DFT results

With a learned potential, on a structure that the potential relaxed and DFT didn't, we obtain for LiZrSn (space group #216) a V_MLIP (MLIP-relaxed geometry, not DFT-relaxed) of 19.59 Å^3/atom, a MLIP formation energy (MLIP-relaxed structure, no DFT relaxation) of -0.133 eV/atom and a ML-potential decomposition energy (negative if stable, structure relaxed by the potential and not by DFT) of 439 meV/atom.
Calculations on Li₁₁Cu₇Sb₂ (space group #164) with a learned potential, on a structure that the potential relaxed and DFT didn't yield a V_MLIP (MLIP-relaxed geometry, not DFT-relaxed) of 15.52 Å^3/atom, a MLIP formation energy (MLIP-relaxed structure, no DFT relaxation) of -0.274 eV/atom and a ML-potential decomposition energy (negative if stable, structure relaxed by the potential and not by DFT) of 26 meV/atom.
Calculations on Y2Ni8Ir9 (space group R-3m) with a learned potential, on a structure that the potential relaxed and DFT didn't yield a V_MLIP (MLIP-relaxed geometry, not DFT-relaxed) of 14.49 Å^3/atom, a MLIP formation energy (MLIP-relaxed structure, no DFT relaxation) of -0.198 eV/atom and a ML-potential decomposition energy (negative if stable, structure relaxed by the potential and not by DFT) of 98 meV/atom.
Calculations on CuAlSi (space group #216) with a learned potential, on a structure that the potential relaxed and DFT didn't yield a V_MLIP (MLIP-relaxed geometry, not DFT-relaxed) of 14.88 Å^3/atom, a MLIP formation energy (MLIP-relaxed structure, no DFT relaxation) of -0.030 eV/atom and a ML-potential decomposition energy (negative if stable, structure relaxed by the potential and not by DFT) of 104 meV/atom.
Calculations on K₄Pt₃ (space group #176) with a learned potential, on a structure that the potential relaxed and DFT didn't yield a V_MLIP (MLIP-relaxed geometry, not DFT-relaxed) of 36.06 Å^3/atom, a MLIP formation energy (MLIP-relaxed structure, no DFT relaxation) of 0.147 eV/atom and a ML-potential decomposition energy (negative if stable, structure relaxed by the potential and not by DFT) of 235 meV/atom.
Calculations on Ti₂Be₂Si (space group #43) with a learned potential, on a structure that the potential relaxed and DFT didn't yield a V_MLIP (MLIP-relaxed geometry, not DFT-relaxed) of 12.36 Å^3/atom, a MLIP formation energy (MLIP-relaxed structure, no DFT relaxation) of -0.375 eV/atom and a ML-potential decomposition energy (negative if stable, structure relaxed by the potential and not by DFT) of 99 meV/atom.
Calculations on V₃Os₅B₂ (space group #127) with a learned potential, on a structure that the potential relaxed and DFT didn't yield a V_MLIP (MLIP-relaxed geometry, not DFT-relaxed) of 12.31 Å^3/atom, a MLIP formation energy (MLIP-relaxed structure, no DFT relaxation) of -0.278 eV/atom and a ML-potential decomposition energy (negative if stable, structure relaxed by the potential and not by DFT) of 115 meV/atom.
With a learned potential, on a structure that the potential relaxed and DFT didn't, we obtain for Ca₃Sc₂Ti₃O₁₂ (space group #230) a V_MLIP (MLIP-relaxed geometry, not DFT-relaxed) of 12.62 Å^3/atom, a MLIP formation energy (MLIP-relaxed structure, no DFT relaxation) of -3.568 eV/atom and a ML-potential decomposition energy (negative if stable, structure relaxed by the potential and not by DFT) of 11 meV/atom.
Calculations on Sr₂PdH₄ (space group #139) with a learned potential, on a structure that the potential relaxed and DFT didn't yield a V_MLIP (MLIP-relaxed geometry, not DFT-relaxed) of 13.98 Å^3/atom, a MLIP formation energy (MLIP-relaxed structure, no DFT relaxation) of -0.467 eV/atom and a ML-potential decomposition energy (negative if stable, structure relaxed by the potential and not by DFT) of 132 meV/atom.
Calculations on KRu₂Sn₂B (space group #123) with a learned potential, on a structure that the potential relaxed and DFT didn't yield a V_MLIP (MLIP-relaxed geometry, not DFT-relaxed) of 18.90 Å^3/atom, a MLIP formation energy (MLIP-relaxed structure, no DFT relaxation) of -0.150 eV/atom and a ML-potential decomposition energy (negative if stable, structure relaxed by the potential and not by DFT) of 138 meV/atom.
Calculations on Y₂ZrH₈ (space group #166) with a learned potential, on a structure that the potential relaxed and DFT didn't yield a V_MLIP (MLIP-relaxed geometry, not DFT-relaxed) of 9.23 Å^3/atom, a MLIP formation energy (MLIP-relaxed structure, no DFT relaxation) of -0.629 eV/atom and a ML-potential decomposition energy (negative if stable, structure relaxed by the potential and not by DFT) of 33 meV/atom.
With a learned potential, on a structure that the potential relaxed and DFT didn't, we obtain for Ta₂NbAs₂Se₅ (space group #121) a V_MLIP (MLIP-relaxed geometry, not DFT-relaxed) of 18.64 Å^3/atom, a MLIP formation energy (MLIP-relaxed structure, no DFT relaxation) of -0.771 eV/atom and a ML-potential decomposition energy (negative if stable, structure relaxed by the potential and not by DFT) of 42 meV/atom.
With a learned potential, on a structure that the potential relaxed and DFT didn't, we obtain for KLaNb₂O₇ (space group #63) a V_MLIP (MLIP-relaxed geometry, not DFT-relaxed) of 13.34 Å^3/atom, a MLIP formation energy (MLIP-relaxed structure, no DFT relaxation) of -3.081 eV/atom and a ML-potential decomposition energy (negative if stable, structure relaxed by the potential and not by DFT) of 55 meV/atom.
With a learned potential, on a structure that the potential relaxed and DFT didn't, we obtain for Mg₂CuGa (space group #194) a V_MLIP (MLIP-relaxed geometry, not DFT-relaxed) of 17.32 Å^3/atom, a MLIP formation energy (MLIP-relaxed structure, no DFT relaxation) of -0.108 eV/atom and a ML-potential decomposition energy (negative if stable, structure relaxed by the potential and not by DFT) of 63 meV/atom.
Calculations on Mg5Hf2Ta2N8 (space group P-3m1) with a learned potential, on a structure that the potential relaxed and DFT didn't yield a V_MLIP (MLIP-relaxed geometry, not DFT-relaxed) of 11.37 Å^3/atom, a MLIP formation energy (MLIP-relaxed structure, no DFT relaxation) of -1.277 eV/atom and a ML-potential decomposition energy (negative if stable, structure relaxed by the potential and not by DFT) of 92 meV/atom.
Calculations on NaPd₂In (space group #139) with a learned potential, on a structure that the potential relaxed and DFT didn't yield a V_MLIP (MLIP-relaxed geometry, not DFT-relaxed) of 16.69 Å^3/atom, a MLIP formation energy (MLIP-relaxed structure, no DFT relaxation) of -0.398 eV/atom and a ML-potential decomposition energy (negative if stable, structure relaxed by the potential and not by DFT) of 66 meV/atom.
With a learned potential, on a structure that the potential relaxed and DFT didn't, we obtain for AsPO₄ (space group #9) a V_MLIP (MLIP-relaxed geometry, not DFT-relaxed) of 12.92 Å^3/atom, a MLIP formation energy (MLIP-relaxed structure, no DFT relaxation) of -1.977 eV/atom and a ML-potential decomposition energy (negative if stable, structure relaxed by the potential and not by DFT) of 23 meV/atom. Experimentally, AsPO4 (Pnma) has a volume of 12.71 Å³/atom (diffraction).
Calculations on LiTiCuP₂ (space group #156) with a learned potential, on a structure that the potential relaxed and DFT didn't yield a V_MLIP (MLIP-relaxed geometry, not DFT-relaxed) of 14.46 Å^3/atom, a MLIP formation energy (MLIP-relaxed structure, no DFT relaxation) of -0.679 eV/atom and a ML-potential decomposition energy (negative if stable, structure relaxed by the potential and not by DFT) of 82 meV/atom.
With a learned potential, on a structure that the potential relaxed and DFT didn't, we obtain for CuBeSi (space group F-43m) a V_MLIP (MLIP-relaxed geometry, not DFT-relaxed) of 12.11 Å^3/atom, a MLIP formation energy (MLIP-relaxed structure, no DFT relaxation) of 0.156 eV/atom and a ML-potential decomposition energy (negative if stable, structure relaxed by the potential and not by DFT) of 222 meV/atom.
With a learned potential, on a structure that the potential relaxed and DFT didn't, we obtain for CsCuPdTe₂ (space group #69) a V_MLIP (MLIP-relaxed geometry, not DFT-relaxed) of 32.77 Å^3/atom, a MLIP formation energy (MLIP-relaxed structure, no DFT relaxation) of -0.509 eV/atom and a ML-potential decomposition energy (negative if stable, structure relaxed by the potential and not by DFT) of 127 meV/atom.
Calculations on YNb₂H₃ (space group #129) with a learned potential, on a structure that the potential relaxed and DFT didn't yield a V_MLIP (MLIP-relaxed geometry, not DFT-relaxed) of 11.95 Å^3/atom, a MLIP formation energy (MLIP-relaxed structure, no DFT relaxation) of -0.413 eV/atom and a ML-potential decomposition energy (negative if stable, structure relaxed by the potential and not by DFT) of 70 meV/atom.
Calculations on KIn₂C₄ (space group #191) with a learned potential, on a structure that the potential relaxed and DFT didn't yield a V_MLIP (MLIP-relaxed geometry, not DFT-relaxed) of 19.79 Å^3/atom, a MLIP formation energy (MLIP-relaxed structure, no DFT relaxation) of -0.040 eV/atom and a ML-potential decomposition energy (negative if stable, structure relaxed by the potential and not by DFT) of 38 meV/atom.
Calculations on CuZnSn₃P₅ (space group #5) with a learned potential, on a structure that the potential relaxed and DFT didn't yield a V_MLIP (MLIP-relaxed geometry, not DFT-relaxed) of 22.33 Å^3/atom, a MLIP formation energy (MLIP-relaxed structure, no DFT relaxation) of -0.158 eV/atom and a ML-potential decomposition energy (negative if stable, structure relaxed by the potential and not by DFT) of 8 meV/atom.
Calculations on ScPd3H2 (space group P4/mmm) with a learned potential, on a structure that the potential relaxed and DFT didn't yield a V_MLIP (MLIP-relaxed geometry, not DFT-relaxed) of 11.14 Å^3/atom, a MLIP formation energy (MLIP-relaxed structure, no DFT relaxation) of -0.512 eV/atom and a ML-potential decomposition energy (negative if stable, structure relaxed by the potential and not by DFT) of 126 meV/atom.
Calculations on Hf2AsS2 (space group R-3m) with a learned potential, on a structure that the potential relaxed and DFT didn't yield a V_MLIP (MLIP-relaxed geometry, not DFT-relaxed) of 21.13 Å^3/atom, a MLIP formation energy (MLIP-relaxed structure, no DFT relaxation) of -1.493 eV/atom and a ML-potential decomposition energy (negative if stable, structure relaxed by the potential and not by DFT) of 59 meV/atom.
Calculations on SbAsO4 (space group Pna21) with a learned potential, on a structure that the potential relaxed and DFT didn't yield a V_MLIP (MLIP-relaxed geometry, not DFT-relaxed) of 12.15 Å^3/atom, a MLIP formation energy (MLIP-relaxed structure, no DFT relaxation) of -1.464 eV/atom and a ML-potential decomposition energy (negative if stable, structure relaxed by the potential and not by DFT) of 36 meV/atom. In the lab, SbAsO4 (P21/m) shows a volume of 14.65 Å³/atom (diffraction).
With a learned potential, on a structure that the potential relaxed and DFT didn't, we obtain for Li₂WON₂ (space group #9) a V_MLIP (MLIP-relaxed geometry, not DFT-relaxed) of 11.95 Å^3/atom, a MLIP formation energy (MLIP-relaxed structure, no DFT relaxation) of -1.162 eV/atom and a ML-potential decomposition energy (negative if stable, structure relaxed by the potential and not by DFT) of 106 meV/atom.
With a learned potential, on a structure that the potential relaxed and DFT didn't, we obtain for Lu₇Y₂Pd₆Cu (space group #99) a V_MLIP (MLIP-relaxed geometry, not DFT-relaxed) of 21.20 Å^3/atom, a MLIP formation energy (MLIP-relaxed structure, no DFT relaxation) of -0.750 eV/atom and a ML-potential decomposition energy (negative if stable, structure relaxed by the potential and not by DFT) of 18 meV/atom.
Calculations on SrRhH₃ (space group #221) with a learned potential, on a structure that the potential relaxed and DFT didn't yield a V_MLIP (MLIP-relaxed geometry, not DFT-relaxed) of 10.43 Å^3/atom, a MLIP formation energy (MLIP-relaxed structure, no DFT relaxation) of -0.540 eV/atom and a ML-potential decomposition energy (negative if stable, structure relaxed by the potential and not by DFT) of 18 meV/atom.
Calculations on TmIr₄Al (space group #139) with a learned potential, on a structure that the potential relaxed and DFT didn't yield a V_MLIP (MLIP-relaxed geometry, not DFT-relaxed) of 15.07 Å^3/atom, a MLIP formation energy (MLIP-relaxed structure, no DFT relaxation) of -0.635 eV/atom and a ML-potential decomposition energy (negative if stable, structure relaxed by the potential and not by DFT) of 114 meV/atom.
With a learned potential, on a structure that the potential relaxed and DFT didn't, we obtain for LuSiCl (space group #129) a V_MLIP (MLIP-relaxed geometry, not DFT-relaxed) of 19.10 Å^3/atom, a MLIP formation energy (MLIP-relaxed structure, no DFT relaxation) of -1.365 eV/atom and a ML-potential decomposition energy (negative if stable, structure relaxed by the potential and not by DFT) of 162 meV/atom.
Calculations on Li3Pt3B2 (space group P-62m) with a learned potential, on a structure that the potential relaxed and DFT didn't yield a V_MLIP (MLIP-relaxed geometry, not DFT-relaxed) of 13.23 Å^3/atom, a MLIP formation energy (MLIP-relaxed structure, no DFT relaxation) of -0.330 eV/atom and a ML-potential decomposition energy (negative if stable, structure relaxed by the potential and not by DFT) of 162 meV/atom.